First-principles data

GGA-PBEsol predicts that InGa<sub>4</sub>P<sub>2</sub>Sb<sub>3</sub> in R3m, no. 160 (-0.75% biaxial strain in the (0001) plane) has a density of states within about 0.2 eV of the Fermi level of 0.030 states/eV per atom, an energy relative to the unstrained cell of 1.316 meV/atom and a mean in-plane stress, positive in tension of -0.999 GPa.

GGA-PBEsol predicts that HfNi2Si2 in I4/mmm (+1.6% biaxial strain in the (001) plane, other dimensions held) has a density of states within about 0.2 eV of the Fermi level of 0.527 states/eV per atom.

GGA-PBE predicts that Zr<sub>5</sub>CN<sub>4</sub> in C2/m, no. 12 (+2% biaxial strain in the (001) plane) has a density of states within about 0.2 eV of the Fermi level of 0.309 states/eV per atom, an energy relative to the unstrained cell of 15.14 meV/atom and a mean in-plane stress, positive in tension of 9.321 GPa.

PBE+SOC gives cubic NbC (-0.8% biaxial strain in the (001) plane) a density of states within about 0.2 eV of the Fermi level of 0.363 states/eV per atom and a mean Fermi velocity of 8.072 10⁵ m/s.

GGA-PBEsol gives orthorhombic Ag<sub>3</sub>Sn a density of states within about 0.2 eV of the Fermi level of 0.294 states/eV per atom.

GGA-PBEsol gives ZrPtGe<sub>2</sub> in Pmc2<sub>1</sub>, no. 26 a density of states within about 0.2 eV of the Fermi level of 0.493 states/eV per atom.

GGA-PBEsol gives Ta2HfW2C5 in C2/m a density of states within about 0.2 eV of the Fermi level of 0.327 states/eV per atom.

r²SCAN predicts that LaYAu2Bi4 in P4mm has a density of states within about 0.2 eV of the Fermi level of 0.380 states/eV per atom.

PW91 gives NbMoN in P3m1, no. 156 a density of states within about 0.2 eV of the Fermi level of 0.606 states/eV per atom and a mean Fermi velocity of 5.433 10⁵ m/s.

LDA predicts that TiSnSe<sub>3</sub>Te in P3m1, no. 156 (on the lattice of HfSnSe3Te) (remark: doubtful) has a density of states within about 0.2 eV of the Fermi level of 0.177 states/eV per atom.

PW91 gives a 2D sheet of Cr<sub>3</sub>Se<sub>4</sub> (+2% uniaxial strain along a shortest lattice vector, other dimensions held) a density of states within about 0.2 eV of the Fermi level of 0.466 states/eV per atom, a spin polarisation near the Fermi level of 97.10 % and a largest spin moment on one atom of 3.347 μB.

SCAN gives PdAgAl<sub>4</sub> in R-3m, no. 166 (at 7.5 GPa) a density of states within about 0.2 eV of the Fermi level of 0.317 states/eV per atom.

r²SCAN predicts that Ni<sub>3</sub>Au<sub>3</sub>Sn<sub>2</sub> in Amm2, no. 38 (on the lattice of Ni3Cu3Sn2) has a density of states within about 0.2 eV of the Fermi level of 0.454 states/eV per atom.

LDA gives alpha-Fe a density of states within about 0.2 eV of the Fermi level of 1.033 states/eV per atom, a mean Fermi velocity of 4.124 10⁵ m/s, a spin polarisation near the Fermi level of 36.77 % and a largest spin moment on one atom of 2.024 μB. Measurements on it find an ordered moment of 2.2 μB (for Fe, polarized neutron diffraction).

GGA-PBEsol predicts that FeB-type LaSi in Pnma (at 1 GPa) has a density of states within about 0.2 eV of the Fermi level of 0.887 states/eV per atom and a melting point of 1749 K. When LaSi (Pnma) at ambient pressure is measured, the melting point is 1893 K (polycrystal, differential thermal analysis).

GGA-PBE predicts that TiW in Pm-3m (-2.4% uniaxial strain along [111]) has a density of states within about 0.2 eV of the Fermi level of 1.673 states/eV per atom, a mean Fermi velocity of 4.412 10⁵ m/s, an energy relative to the unstrained cell of 4.487 meV/atom and a uniaxial stress, positive in tension of -3.164 GPa.